Benchmark for Tutton salt Rb2Mn(SO4)2·6H2O

Density. Calculations give 2.5 g/cm³ with r2SCAN+U. Experiment gives 2.49 g/cm³ (288 K).

Volume. Calculations give 11.25 Å³/atom with r2SCAN+U. Measurements give 11.34 Å³/atom (293 K, diffraction).